Simulation summary

formula & symmetry & system & measured & method & remark & maximum zone-center phonon frequency (no LO-TO splitting) [cm^-1] \\
\hline
triclinic Pb$_{4}$H$_{6}$Cl$_{10}$Si$_{4}$ & P-1 & under 3 GPa & - & r2SCAN+D3(BJ) & without LO-TO splitting & 1870 \\
monoclinic Si & C2/m & +2.4% isotropic strain within the (010) plane & unstrained Si (diamond cubic, Fd-3m): highest zone-centre phonon 520 cm⁻¹ (single crystal, micro-Raman) & PET-MAD-S 1.6 (machine-learned potential) & without LO-TO splitting & 509 \\